DFT results

At the r2SCAN level, ordered Zr0.5Ti0.5Si (space group Pmmm, orthorhombic) (under 4 GPa pressure) shows a computed bandgap energy of 0.00 eV.
At the rev-vdW-DF2 level, HfO3Sn (space group R-3, rhombohedral) shows an electron band mass of 0.98 m0.
According to PBEsol, CoAgSi2 (space group Pmn21) has an electronic DOS in a window of about ±0.2 eV centered on the Fermi energy of 0.439 states/eV per atom.
In the lab, In0.75Ga0.25P (P63mc) shows a band gap of 1.6 eV (nanostructure, 10 K, photoluminescence assigned to band-to-band emission). According to HSE06@PBE, ordered In0.75Ga0.25P (space group Amm2, orthorhombic) (biaxial ε∥ = -0.75%, (001) plane) has a computed bandgap energy of 1.35 eV.